Computed values

When Ta3FeRu2 (Cmmm) is calculated with r2SCAN meta-GGA, the average atomic basin volume of tantalum from Bader analysis is 14.0 Å3, the average atomic basin volume of iron from Bader analysis is 13.3 Å3 and the average atomic basin volume of ruthenium from Bader analysis is 18.4 Å3.

When MgAu₂Al intermetallic (Fm3̄m) is calculated with r2SCAN meta-GGA, the Au-5d N(EF) per eV per Au atom is 0.064 and the Al-3p N(EF) per eV per Al atom is 0.38.

We ran r2SCAN meta-GGA on Zr₂As (zirconium arsenide) (Pnma) and found that its ε1 at 633 nm is 1.6 and its imaginary dielectric function ε2(633 nm) is 19.

We ran r2SCAN meta-GGA on Ho₄TiO₄Se₄ (C2/m) (remark: 4f levels left out) and found that its energy above the convex hull is 0.0 meV per atom and its ρ_calc is 7.42 g/cm³.

When C₁₆H₂₀CuN₁₄ (P1̄) is calculated with r2SCAN+rVV10, the electron effective mass for density of states calculations is 9.2 m0, the NC (300 K) is 7e+20 per cm³, the energy offset of the next same-spin conduction band is 0.73 eV, the opposite-spin CB edge relative to the overall CB minimum is 0.73 eV, the hole effective mass is 19 m0 and the hole density-of-states effective mass is 8.2 m0.

When Na₃AlS₃ (sodium aluminum sulfide) (P2₁/c) is calculated with r2SCAN meta-GGA, the band-gap shift per unit pressure is 147 meV/GPa, the calculated hydrostatic deformation potential of the gap (dE_g/dlnV) is -4.26 eV, the calculated hydrostatic deformation potential of the lowest direct gap (dE/d ln V) is -4.73 eV and the bulk modulus is 28.9 GPa.

We ran r2SCAN meta-GGA on CsNi₂S₃ (cesium nickel sulfide) (P3̄m1) and found that its magnitude of the S quadrupole coupling constant is 6.87 MHz and its highest nuclear quadrupole resonance frequency of sulfur is 3.64 MHz.

When Y₂CuSe₄ (yttrium copper selenide) (P2₁/m) is calculated with r2SCAN meta-GGA, the electric field gradient Vzz at Cu is 3.41 ×10²¹ V/m², the EFG asymmetry parameter η at the Cu site is 0.63, the magnitude of the Cu quadrupole coupling constant is 18.1 MHz and the highest nuclear quadrupole resonance frequency of copper is 9.65 MHz.

We ran r2SCAN meta-GGA on recoil-free γ-ray resonance absorption by tin-119 in BaAuSn₂ intermetallic (Cmcm) and found that its ⟨δ⟩ relative to CaSnO₃ or SnO₂ is 2.12 mm/s.

We ran r2SCAN+U on Ca₂MnO₃ (calcium manganese oxide) (I4/mmm) and found that its compression modulus is 125 GPa.

When Rb₄As₂Se₅ (Cm) is calculated with r2SCAN+rVV10 shifted to the HSE06 gap, the calculated optical absorption onset relative to Eg is 0.12 eV, the direct-transition absorption onset at α = 10 × 10⁴ cm⁻¹ is 3.01 eV, the α_dir(589 nm) is 0.00 per μm and the theoretical maximum power conversion efficiency of a 0.5 μm thick solar cell from direct absorption is 9.2 %.

We ran r2SCAN+U on Sr₂AmMoO₆ (strontium americium molybdenum oxide) (P2₁/c) and found that its ΔEf is -2.9 eV atom⁻¹.

We ran r2SCAN+U on ilmenite-type MnVO₃ (P1̄) and found that its Mn 3d electron count per atom (filled states) is 5.1, its centre of gravity of the occupied Mn 3d states with respect to the top of the valence band is -2.73 eV, its V 3d electron count per atom (filled states) is 3.0, its centre of gravity of the occupied V 3d states with respect to the top of the valence band is -3.35 eV, its O 2p electron count per atom (filled states) is 5.0 and its centre of gravity of the occupied O 2p states with respect to the top of the valence band is -4.05 eV.

We ran HSE06 hybrid DFT on RbPaNb2O8 (P-3m1) and found that its calculated minimum vertical gap between the valence and conduction bands is 5.39 eV, its calculated energy gap including spin-orbit interaction is 5.17 eV and its calculated SOC-corrected minimum direct gap is 5.27 eV.

We ran r2SCAN meta-GGA on KLiTiS₃ (potassium lithium titanium sulfide) (C2/c) and found that its calculated minimum vertical gap between the valence and conduction bands is 1.32 eV.

We ran r2SCAN meta-GGA on CaMgZn intermetallic (Pnma) and found that its modulus of rigidity is 19.0 GPa, its Young's modulus is 48.8 GPa, its lateral contraction ratio ν is 0.29, its ρ_calc is 2.93 g/cm³, its bulk modulus is 38.1 GPa and its universal elastic anisotropy index is 1.9.

We ran r2SCAN meta-GGA on Y₃In₅S₁₂ (yttrium indium sulfide) (P2₁/m) and found that its electron effective mass for density of states calculations is 1.4 m0, its NC (300 K) is 4.2e+19 per cm³, its spacing of the two lowest CBs is 0.02 eV, its hole effective mass is 3.0 m0, its hole density-of-states effective mass is 5.4 m0 and its valence-band effective DOS at 300 K is 3.1e+20 per cm³.

We ran HSE06 hybrid DFT on Ba₂CuHfS₅ (barium copper hafnium sulfide) (Cmc2₁) and found that its calculated VBM–CBM gap is 0.0 eV.

We ran r2SCAN+rVV10 on C₃H₈ON₂ (P2₁2₁2) and found that its mean atomic volume is 8 Å3/atom. As measured, it has a volume of 8.71 Å³/atom (100 K, diffraction).

We ran r2SCAN meta-GGA on SrAg₃Sn intermetallic (Cm) and found that its product of resistivity and electron mean free path along the least favourable axis is 28.3 ×10⁻¹⁶ Ω m².

When SrAg₂AuIn intermetallic (Imm2) is calculated with r2SCAN meta-GGA, the mean atomic volume is 24 Å3/atom.

We ran r2SCAN meta-GGA on RuB (P-6m2) and found that its ε2 at 0.5 eV excluding the intraband (Drude) term is 0.01, its ε2 at 0.75 eV excluding the intraband (Drude) term is 2.3, its ε2 at 1 eV excluding the intraband (Drude) term is 9.5, its ε2 at 1.25 eV excluding the intraband (Drude) term is 10, its ε2 at 1.5 eV excluding the intraband (Drude) term is 12 and its ε2 at 2 eV excluding the intraband (Drude) term is 14.

When C₁₈H₂₆N₂O₂₀Yb₂ (P1̄) is calculated with r2SCAN+rVV10, the hole effective mass at 10° from the normal to the bc plane is 20 m0 and the hole effective mass mh* at 8° from [010] is 37 m0.

We ran r2SCAN meta-GGA on PrV2Al20 (Fd-3m) (remark: 4f levels left out) and found that its calculated VBM–CBM gap is 0.0 eV. When PrV2Al20 (Fd-3m) is measured, the band gap is 0 eV (a metal, no gap).

When Mn₃FePt₁₂ intermetallic (P4/mmm) is calculated with r2SCAN meta-GGA, the modulus of rigidity is 93.0 GPa, the Young's modulus is 246 GPa, the lateral contraction ratio ν is 0.32, the ρ_calc is 17.9 g/cm³, the bulk modulus is 233 GPa and the universal elastic anisotropy index is 0.41.

When ScTiCo₂ intermetallic (P4/mmm) is calculated with r2SCAN meta-GGA, the Ti–Co nearest-neighbor distance is 2.57 angstrom and the Sc–Co nearest-neighbor distance is 2.74 angstrom.

When AgSb₂O₆ (C2/m) is calculated with r2SCAN meta-GGA, the band-gap shift per unit pressure is -11.4 meV/GPa, the calculated hydrostatic deformation potential of the gap (dE_g/dlnV) is 1.13 eV, the calculated hydrostatic deformation potential of the lowest direct gap (dE/d ln V) is 0.72 eV, the logarithmic volume derivative of the magnetic moment is -0.31 and the bulk modulus is 98.7 GPa.

When KSbSeS (C2) is calculated with r2SCAN+rVV10 shifted to the HSE06 gap, the calculated optical absorption onset relative to Eg is 0.19 eV, the direct-transition absorption onset at α = 10 × 10⁴ cm⁻¹ is 2.76 eV, the α_dir(589 nm) is 0.97 per μm and the theoretical maximum power conversion efficiency of a 0.5 μm thick solar cell from direct absorption is 18.6 %.

When AlRhO₂ (aluminum rhodium oxide) (R3̄m) is calculated with r2SCAN meta-GGA, the saturation magnetic polarisation Js is 0.11 T and the spin polarization ratio at the Fermi level is -62 %.

When K₄PbNp₃O₁₂ (potassium lead neptunium oxide) (Im3̄m) is calculated with r2SCAN shifted to the HSE06 gap, the direct-transition absorption onset at α = 10 × 10⁴ cm⁻¹ is 3.92 eV, the α_dir(589 nm) is 0.00 per μm and the theoretical maximum power conversion efficiency of a 0.5 μm thick solar cell from direct absorption is 1.4 %.

We ran r2SCAN shifted to the HSE06 gap on MgThSe3 (Cmcm) and found that its calculated optical absorption onset relative to Eg is 1.07 eV, its direct-transition absorption onset at α = 10 × 10⁴ cm⁻¹ is 3.01 eV, its α_dir(589 nm) is 0.012 per μm and its theoretical maximum power conversion efficiency of a 0.5 μm thick solar cell from direct absorption is 6.2 %.

When LiSr₂AtO₆ (C2/m) is calculated with r2SCAN meta-GGA, the electron effective mass for density of states calculations is 0.79 m0, the NC (300 K) is 1.8e+19 per cm³, the spacing of the two lowest CBs is 4.41 eV, the hole effective mass is 2.3 m0, the hole density-of-states effective mass is 6.9 m0 and the valence-band effective DOS at 300 K is 4.5e+20 per cm³.